Compound	Space group	Case	Method	Remark	Result	lab value
2H-SnS₂	#164	+1% uniaxial strain parallel to [1-100]	PBEsol+D3	-	lowest q = 0 optical phonon frequency ν_opt (minus sign if imaginary) 203.1 1/cm	-
rock salt NbC	#225	-	optB88-vdW	-	density of electronic states g(E) within roughly 0.2 eV on either side of the Fermi level 0.381 states/eV per atom; average Fermi velocity 7.855 10⁵ m/s; polycrystalline shear modulus in the Voigt-Reuss-Hill approximation 197.1 GPa; E_VRH 483.7 GPa; stiffness matrix element C11 645.1 GPa; stiffness matrix element C12 120.3 GPa	shear modulus = 188 GPa (B1, 300 K), Young's modulus = 580 GPa, C11 = 620 GPa (rock salt, single crystal), C12 = 200 GPa (rock salt, single crystal)
double perovskite RuLa₂LiO₆	-	under biaxial strain of -0.75% in the (010) plane	PET-OMat-S (machine-learned potential)	-	strain-induced change in total energy 0.748 meV atom⁻¹; average in-plane stress (tensile positive) -1.272 GPa	-
Ca2Ni6P5	I4/mmm	+1.5% uniaxial strain along [001]	DFT (r2SCAN)	-	density of electronic states g(E) within roughly 0.4 eV on either side of the Fermi level 0.539 states/eV per atom	-
rhombohedral zinc tin carbide (Zn₂Sn₂C₃)	#160	at the lattice parameters of Cd₂Sn₂C₃	r2SCAN+rVV10	-	density of electronic states g(E) within roughly 0.2 eV on either side of the Fermi level 0.148 states/eV per atom	-
trigonal Fe-Cu-Ni compound Fe₂CuNi	#156	-	DFT (PBE)	-	mean atomic volume 12 A^3/atom	-
tetragonal titanium tungsten selenide (TiWSe₅)	#107	-	PET-OMat-S (machine-learned potential)	-	formation energy -0.2 eV atom⁻¹	-
tetragonal indium tin telluride (InSnTe₂)	#123	-	DFT (r2SCAN)	-	lowest q = 0 optical phonon frequency ν_opt (minus sign if imaginary) 35.14 1/cm	-
orthorhombic GeSiO₄	#65	under biaxial strain of +2% in the (001) plane	DFT (PBEsol)	without LO-TO splitting	ω_max(Γ) 835 1/cm	-
Ca2TiPtO6	C2/m	-0.5% biaxial strain in the (010) plane	DFT (PBEsol)	-	cell parameter a 9.836 angstrom; unit-cell edge length b 3.062 angstrom; c-axis lattice parameter 7.311 angstrom; crystallographic density Dx 6.322 g/cm3; average nearest-neighbor distance 2.042 angstrom; smallest first-neighbour distance of titanium 1.916 angstrom	-
cubic Pt-Au compound Pt₃Au	#221	at the lattice parameters of Ni₃Au	DFT (PBEsol)	-	average nearest-neighbor distance 2.573 angstrom; average Pt-site bond length (12 nearest neighbors) 2.573 angstrom	-
monoclinic potassium gold sulfide (KAu₃S₂)	#12	-2.25% (001) biaxial strain, out-of-plane dimension fixed	PBE+D3	doubtful	harmonic average of the effective mass of holes over crystal directions 0.352 mₑ	-
orthorhombic tantalum niobium carbide (Ta₃NbC₄)	#47	+1.5% uniaxial strain parallel to [001]	DFT (PBE)	-	largest Ta–ligand distance in the first coordination shell 2.259 angstrom; mean strain normal to the load axis -0.355 %	-
tetragonal B₁₂PbSn	#123	under 12 GPa	DFT (PBE)	doubtful	me* 0.26 mₑ	-
NaLaTi2O6	P4/mmm	-	DFT (PBEsol)	-	formation energy -3.2 eV atom⁻¹	-
trigonal zirconium titanium sulfide (ZrTi₂S₆)	#164	-	rev-vdW-DF2	-	mean atomic volume 20 A^3/atom	-
tetragonal V₃C₂F	#115	+2.4% (001) biaxial strain, out-of-plane dimension fixed	DFT (PBE)	-	average nearest-neighbor distance 2.131 angstrom; smallest first-neighbour distance of vanadium 2.069 angstrom; largest V–ligand distance in the first coordination shell 2.269 angstrom	-
AsGa3N4	P3m1	-	GFN1-xTB (tight binding)	without LO-TO splitting	ω_max(Γ) 544 1/cm	-
Ni3Sn	Pmmn	-	DFT (PBEsol)	-	crystallographic density Dx 9.848 g/cm3; average nearest-neighbor distance 2.525 angstrom; cell parameter a 4.211 angstrom; unit-cell edge length b 5.261 angstrom; c-axis lattice parameter 4.488 angstrom; average Ni-site bond length (12 nearest neighbors) 2.597 angstrom	-
trigonal MoSnS₂Se₂	#156	-	PBE+D3(BJ)	-	formation energy -0.4 eV atom⁻¹	-
tetragonal potassium calcium vanadium oxide (K₂CaV₄O₁₂)	#123	-	PBE+U	-	maximum spin magnetic moment on a single atom 0.000 μB	-
rhombohedral scandium aluminum oxide (ScAl₃O₆)	#146	-	DFT-LDA	-	me* 2.39 mₑ	-
orthorhombic zinc cadmium oxide (Zn₂CdO₃)	#36	under biaxial strain of +3% in the (001) plane	DFT (PBE)	-	mean atomic volume 14 A^3/atom	-
monoclinic Ru-Ir-Co compound RuIr₄Co₃	#3	+6.75% shear deformation between [001] and [010]	DFT (PBE)	-	density of electronic states g(E) within roughly 0.2 eV on either side of the Fermi level 1.383 states/eV per atom; degree of spin polarisation around EF -2.46 %; maximum spin magnetic moment on a single atom 1.455 μB	-
trigonal Al₄Se₃S	#156	+1% uniaxial strain parallel to [11-20]	PBE+D3(BJ)	-	strain-induced change in total energy 0.627 meV atom⁻¹; longitudinal stress in uniaxial tension (+) or compression (−) 0.857 GPa	-
rhombohedral gallium indium nitride (Ga₂InN₃)	#146	-	DFT (r2SCAN)	-	me* 0.12 mₑ	-
Ru2AsS	Pmm2	on the lattice of Ru2PS	revPBE	-	density of electronic states g(E) within roughly 0.2 eV on either side of the Fermi level 0.588 states/eV per atom; average Fermi velocity 3.168 10⁵ m/s	-
Ga6P5As	Pmm2	-0.8% biaxial strain in the (100) plane	DFT (PBE)	-	mean atomic volume 21 A^3/atom	-
trigonal Mg₂SiO₄	#164	-	MACE-MPA-0 (machine-learned potential)	-	mean atomic volume 11 A^3/atom	Mg2SiO4 (Pnma): volume = 10.37 Å³/atom (295 K, diffraction)
tetragonal zirconium titanium oxide (Zr₃TiO₈)	#121	+2% (001) biaxial strain, out-of-plane dimension fixed	DFT (PBE)	-	average nearest-neighbor distance 2.009 angstrom; smallest first-neighbour distance of oxygen 1.872 angstrom; largest O–ligand distance in the first coordination shell 2.256 angstrom	-
orthorhombic Hf-Co-Cu-Al compound HfCoCuAl	#25	at the lattice parameters of TiCoCuAl	optB86b-vdW	-	density of electronic states g(E) within roughly 0.2 eV on either side of the Fermi level 0.591 states/eV per atom; average Fermi velocity 4.178 10⁵ m/s	-
Ni2BiBr	R-3m	at 2 GPa	DFT (PBE)	-	mean atomic volume 19 A^3/atom	-